Calculated properties

According to DFT (PBE), tetragonal Cl1 Cu2 N1 [P4₂] has a density of 4.345 g/cm³, a mean distance to the nearest neighbour of 1.907 Å, a lattice constant a of 7.112 Å, a lattice constant c of 5.336 Å and a mean distance from the Cu site to its first shell of neighbours of 1.822 Å.

According to DFT (r2SCAN), Na4Br3Cl [Pm-3m] (+1% biaxial strain in the (001) plane) has a theoretical band gap of 5.17 eV.

At the DFT (r2SCAN) level, orthorhombic Co1 O1 Sr1 Te1 [Cmcm] shows a density of states within about 0.2 eV of the Fermi level of 0.398 states/eV per atom and a largest spin moment on one atom of 0.629 μB.

At the DFT (PBE) level, tetragonal Ag1 F2 Li1 [P4/mmm] shows a lattice constant a of 3.402 Å, a lattice constant c of 4.755 Å, a density of 4.610 g/cm³ and a mean distance to the nearest neighbour of 2.377 Å.

According to DFT (PBEsol), Heusler MnRh₂Ge has a magnetic moment of 1.15 μB per atom. When it is measured, the saturation moment per atom is 1.155 μB (saturation magnetisation).

According to DFT (LDA), tetragonal Ga2 Ge1 Sn1 Ti2 [P4mm] (+0.5% [110] uniaxial strain) has a density of states within about 0.2 eV of the Fermi level of 0.664 states/eV per atom.

At the DFT (r2SCAN) level, monoclinic C1 O6 Si2 [C2] shows a bulk modulus of 90 GPa.

According to PW91, tetragonal Al2 La1 O6 Y1 [P4/mmm] (remark: doubtful) has a hole mass (harmonic mean over directions) of 0.838 m_e.

According to DFT (PBE), orthorhombic Al1 Ga2 In2 N5 [C222₁] has a hole mass (harmonic mean over directions) of 0.269 m_e and an energy relative to the Imm2 order of -0.704 meV/atom.

At the DFT (PBEsol) level, NaBiS2 [R-3m] (at 4.5 GPa) (remark: without LO-TO splitting) shows a highest zone-center phonon of 271 cm⁻¹.

According to PET-OMat-S (machine-learned potential), orthorhombic tridymite (SiO₂) [C222₁] (under biaxial strain of -0.8% in the (100) plane) has a volume of 15.3 Å³ per atom. In experiments on unstrained SiO2 (C2221), the volume is 15.08 Å³/atom (diffraction).

According to r2SCAN+rVV10, trigonal S5 Se1 Sn3 [P3m1] (under 1 GPa) has an electron effective mass of 0.38 electron masses.

According to MACE-MPA-0 (machine-learned potential), trigonal Al1 As1 Ga3 Sb3 [P3m1] has a bulk modulus of 52 GPa.

According to PBE+U, orthorhombic Mo1 O8 Sr4 V1 [Cmmm] has a largest spin moment on one atom of 1.750 μB.

According to DFT (r2SCAN), tetragonal C1 Hf4 N2 [I4̄m2] has a volume of 13.6 Å³ per atom.

According to PBE+U, orthorhombic Hf2 K1 O6 Sc1 [Pmm2] (same cell size and shape as KScTi₂O₆) (remark: doubtful) has a hole mass (harmonic mean over directions) of 2.056 m_e.